[GGA-PBEsol] B2 MgY (space group Pm-3m), +2.4% uniaxial strain along [110] (remark: without LO-TO splitting): maximum zone-center phonon frequency (no LO-TO splitting) = 232 cm-1
[PET-OMAD-S (machine-learned potential)] HgZnS2 (space group P3m1, trigonal) (remark: without LO-TO splitting): maximum zone-center phonon frequency (no LO-TO splitting) = 324 cm-1
[PET-OMat-S (machine-learned potential)] NbRuSi2 (space group I-4m2, tetragonal) (remark: without LO-TO splitting): maximum zone-center phonon frequency (no LO-TO splitting) = 366 cm-1
[GGA-PBEsol] zinc-blende ZnS (space group F-43m, cubic), at 2.5 gigapascals (remark: without LO-TO splitting): maximum zone-center phonon frequency (no LO-TO splitting) = 294 cm-1 [expt.: ZnS (F-43m) at ambient pressure: highest zone-centre phonon = 278 cm⁻¹ (at 16 K, by Raman scattering)]
[PET-OMAD-S (machine-learned potential)] hcp rhenium (space group P6_3/mmc, hexagonal), at 4 gigapascals (remark: without LO-TO splitting): maximum zone-center phonon frequency (no LO-TO splitting) = 156 cm-1
[GGA-PBEsol] dimagnesium silicate (space group Fd-3m, cubic), at 7.5 gigapascals (remark: without LO-TO splitting): maximum zone-center phonon frequency (no LO-TO splitting) = 845 cm-1 [expt.: Mg2SiO4 (Fd-3m) at ambient pressure: highest zone-centre phonon = 834 cm⁻¹ (Raman)]
[GGA-PBE] rock-salt lithium bromide, at 15 gigapascals (remark: without LO-TO splitting): maximum zone-center phonon frequency (no LO-TO splitting) = 330 cm-1 [expt.: LiBr (Fm-3m): highest zone-centre phonon = 170 cm⁻¹ (film, far-infrared transmission)]
[LDA] gamma-titanium monoaluminide (space group P4/mmm, tetragonal) (remark: without LO-TO splitting): maximum zone-center phonon frequency (no LO-TO splitting) = 319 cm-1
[PET-OMAD-S (machine-learned potential)] Rb2HgO2 (space group I4/mmm, tetragonal) (remark: without LO-TO splitting): maximum zone-center phonon frequency (no LO-TO splitting) = 614 cm-1
[PET-OMAD-S (machine-learned potential)] B2 CaCd (space group Pm-3m) (remark: without LO-TO splitting): maximum zone-center phonon frequency (no LO-TO splitting) = 151 cm-1
[GGA-PBEsol] MgZnO2 (space group P-6m2, hexagonal), +2% uniaxial deformation along [1-100] (remark: without LO-TO splitting): maximum zone-center phonon frequency (no LO-TO splitting) = 500 cm-1
[GGA-PBEsol] ScGaAlN3 (space group I4mm, tetragonal), applied [110]–[001] shear of +4.5% (remark: without LO-TO splitting): maximum zone-center phonon frequency (no LO-TO splitting) = 711 cm-1
[rev-vdW-DF2] Pb2SnS2Se (space group P-3m1, trigonal) (remark: without LO-TO splitting): maximum zone-center phonon frequency (no LO-TO splitting) = 217 cm-1
[GGA-PBEsol] TaWTi2 (space group F-43m, cubic), lattice parameters set to TaWMo2 values (remark: without LO-TO splitting): maximum zone-center phonon frequency (no LO-TO splitting) = 229 cm-1
[GGA-PBEsol] half-Heusler LuNiSb (remark: without LO-TO splitting): maximum zone-center phonon frequency (no LO-TO splitting) = 196 cm-1
[GGA-PBEsol] diberyllium carbide (space group Fm-3m, cubic), at 15 gigapascals (remark: without LO-TO splitting): maximum zone-center phonon frequency (no LO-TO splitting) = 768 cm-1
[r²SCAN] HfZrC2 (space group R-3m, rhombohedral) (remark: without LO-TO splitting): maximum zone-center phonon frequency (no LO-TO splitting) = 688 cm-1
[rigid-ion Morse (force field)] alpha-lithium aluminium oxide (space group R-3m, rhombohedral), -4.5% strain along [0001], no Poisson relaxation (remark: without LO-TO splitting): maximum zone-center phonon frequency (no LO-TO splitting) = 893 cm-1
[GGA-PBEsol] hexagonal close-packed osmium, at 3 gigapascals (remark: without LO-TO splitting): maximum zone-center phonon frequency (no LO-TO splitting) = 227 cm-1
[GGA-PBEsol] shandite-type Ni3Pb2Se2 (space group R-3m) (remark: without LO-TO splitting): maximum zone-center phonon frequency (no LO-TO splitting) = 314 cm-1
[GGA-PBEsol] galena (lead monosulfide), -1.5% equibiaxial strain in (001) (remark: without LO-TO splitting): maximum zone-center phonon frequency (no LO-TO splitting) = 101 cm-1 [expt.: unstrained PbS (Fm-3m): highest zone-centre phonon = 65.04 cm⁻¹ (300 K, zone-centre TO phonon)]
[GGA-PBEsol] white tin (elemental tin), -2.4% equibiaxial strain in (001) (remark: without LO-TO splitting): maximum zone-center phonon frequency (no LO-TO splitting) = 150 cm-1 [expt.: unstrained Sn (beta-Sn, body-centred tetragonal, I41/amd): highest zone-centre phonon = 125.1 cm⁻¹ (300 K, Raman scattering)]
[GGA-PBEsol] rock-salt NbC (space group Fm-3m), at 2 GPa (remark: without LO-TO splitting): maximum zone-center phonon frequency (no LO-TO splitting) = 549 cm-1 [expt.: NbC (Fm-3m) at ambient pressure: zone-centre TO phonon = 17 THz (zone-centre optical mode, TO and LO not distinguished)]
[GGA-PBEsol] scheelite strontium tungsten oxide (remark: without LO-TO splitting): maximum zone-center phonon frequency (no LO-TO splitting) = 912 cm-1 [expt.: highest zone-centre phonon = 921 cm⁻¹ (room-temperature Raman scattering)]